Simulation summary

| compound | space group | experiment | method | remark | result |
|---|---|---|---|---|---|
| chalcopyrite silver indium selenide | - | density = 5.81 g/cm³ (chalcopyrite, X-ray), cohesive energy = 3.122 eV per atom (heat of atomization) | r²SCAN+rVV10 | - | density 5.72 g/cc; energy relative to competing phases -18 meV/atom; cohesive energy (E<sub>coh</sub>) 3.30 eV per atom |
| Tl<sub>2</sub>Ag<sub>3</sub>ScSe<sub>4</sub> | P4<sub>2</sub>/nnm | - | r²SCAN+rVV10 | - | density 7.20 g/cc; cohesive energy (E<sub>coh</sub>) 3.58 eV per atom |
| Mn<sub>3</sub>SnBi<sub>2</sub> | P6<sub>3</sub>/mmc | - | DFT-r2SCAN | - | formation energy per atom -0.03 eV per atom |
| Ba<sub>4</sub>CoO<sub>5</sub> | P4/nmm | - | DFT-r2SCAN | - | density 6.08 g/cc; energy relative to competing phases 55 meV/atom; cohesive energy (E<sub>coh</sub>) 5.15 eV per atom |
| RbAu(IO<sub>3</sub>)<sub>4</sub> | C2 | - | DFT-PBE | - | magnetic moment per atom 0.00 μB per atom |
| LiCaBi | Pnma | - | DFT-PBE | - | V/N 26.4 A^3/atom |
| Hf<sub>2</sub>FeBe<sub>3</sub> | P6<sub>3</sub>/mmc | - | DFT-r2SCAN | - | maximum atomic magnetic moment μ<sub>max</sub> 2.04 Bohr magnetons; saturation magnetization 0.00 T; abs(P(E<sub>F</sub>)) 0.0 %; FM stabilisation energy against the most favourable competing order -1 meV per magnetic atom |
| Ca<sub>3</sub>LaBi<sub>3</sub> | R3c | - | DFT-PBE | - | V/N 33.4 A^3/atom |
| Rb<sub>2</sub>NaAlAs<sub>2</sub> | Ibam | - | DFT-PBE | - | formation energy per atom -0.56 eV per atom |
| zirconium dichloride | C2/m | ZrCl2 (R3m): volume = 21.33 Å³/atom (diffraction) | r²SCAN+D4 | - | V/N 22.4 A^3/atom |
| KMnNi<sub>2</sub>P<sub>2</sub> | P-3m1 | - | DFT-r2SCAN | the magnetic order is undecided | maximum atomic magnetic moment μ<sub>max</sub> 3.52 Bohr magnetons; saturation magnetization 0.00 T; abs(P(E<sub>F</sub>)) 0.0 %; FM stabilisation energy against the most favourable competing order -3 meV per magnetic atom |
| Ta<sub>9</sub>Rh<sub>2</sub>B<sub>8</sub> | Immm | - | DFT-PBE | - | formation energy per atom -0.72 eV per atom |
| Tl<sub>3</sub>AsS<sub>3</sub> | R3m | volume = 26.41 Å³/atom (diffraction) | the RPA on the volume (on PBEsol's orbitals) | - | volume in the random-phase approximation 26.61 A^3/atom |
| Li<sub>4</sub>Pd<sub>2</sub>PbGe | I-42d | - | DFT-r2SCAN | - | formation energy per atom -0.51 eV per atom |
| Ca<sub>6</sub>PtI<sub>10</sub> | P-1 | - | r²SCAN+rVV10 | the crystal is unstable | reaction energy for release of solid iodine 0.26 eV per I atom |
| PdAsS | P213 | - | DFT-PBE | - | formation energy per atom -0.36 eV per atom |
| LiLaSiS4 | Ama2 | - | DFT-r2SCAN | - | magnetic moment per atom 0.00 μB per atom |
| Ag<sub>3</sub>U<sub>4</sub>O<sub>13</sub> | Amm2 | - | r²SCAN+U | - | magnetic moment per atom 0.03 μB per atom |
| Sr3TiO5 | C2 | - | a learned potential, on a structure that the potential relaxed and DFT didn't | - | mean atomic volume of the structure optimised with a machine-learned potential and not with DFT 14.35 A^3/atom; energy of formation ΔE<sub>f</sub> from a machine-learned interatomic potential at the geometry optimized with that potential rather than DFT -3.293 eV per atom; energy relative to competing phases from a machine-learning potential, on a geometry optimized with the potential but not with DFT 25 meV/atom |
| Fr<sub>5</sub>Cu<sub>4</sub>O<sub>7</sub>(O<sub>2</sub>) | P1 | - | DFT-r2SCAN | - | density 5.81 g/cc; energy relative to competing phases 107 meV/atom; total DOS at the Fermi energy 0.25 per eV per atom |
| scheelite-type zirconium germanate | - | - | DFT-r2SCAN | - | formation energy per atom -2.80 eV per atom |
| KFe<sub>2</sub>O<sub>4</sub> | R-3 | - | DFT-r2SCAN | - | computed band gap 0.00 eV |
| ThPt<sub>2</sub>Sn<sub>2</sub> | P4/nmm | - | DFT-r2SCAN | - | formation energy per atom -0.86 eV per atom |
| LiZnAlF6 | P-31c | - | DFT-r2SCAN | - | bulk modulus 100 GPa |